- mercuric selenide (Pnma, no. 62): BEEF-vdW volume 32.6 Å³/atom; vs expt.: HgSe (F-43m): volume = 28.07 Å³/atom (diffraction)
- MgCu3B (Amm2): hybrid DFT (HSE06) volume 12.7 Å³/atom
- SrBaS₂O₈ (R3̄, no. 148), 15 GPa: PET-MAD-S 1.6+D3(BJ) (machine-learned potential) volume 11.9 Å³/atom
- SbSO (I4/mmm, no. 139): r²SCAN+D3(BJ)-ATM+SOC volume 17.2 Å³/atom